Simulation summary

L21 InPd$_{2}$Mn, +3% biaxial strain in (001), no Poisson relaxation
functional: r2SCAN
calculated band gap: 0.00 eV

Sn$_{2}$NiCo (space group P2$_{1}$/m)
functional: LDA
calculated band gap: 0.00 eV

AlMg$_{2}$NaSeS$_{3}$ (space group Cm), +2% (010) biaxial strain
functional: HSE06
calculated band gap: 3.99 eV

V$_{2}$OH$_{2}$F$_{2}$ (space group C2/c)
functional: HSE06
calculated band gap: 2.78 eV

CdPbSe$_{2}$ (space group P6$_{3}$mc)
functional: HSE06
calculated band gap: 1.58 eV

ordered Hf$_{0.5}$Zr$_{0.5}$SiC$_{2}$ (space group P3m1), +1.5% (0001) biaxial strain
functional: LDA
calculated band gap: 0.89 eV

NbLi$_{3}$S$_{2}$Se$_{2}$ (space group Cmm2), -1.6% (100) biaxial strain
functional: HSE06
calculated band gap: 3.44 eV

ordered GaP$_{0.5}$As$_{0.5}$ (space group Cm)
functional: HISS
calculated band gap: 2.35 eV
lab value: GaP0.5As0.5 (alloy, F-43m): band gap 2.0 eV (300 K)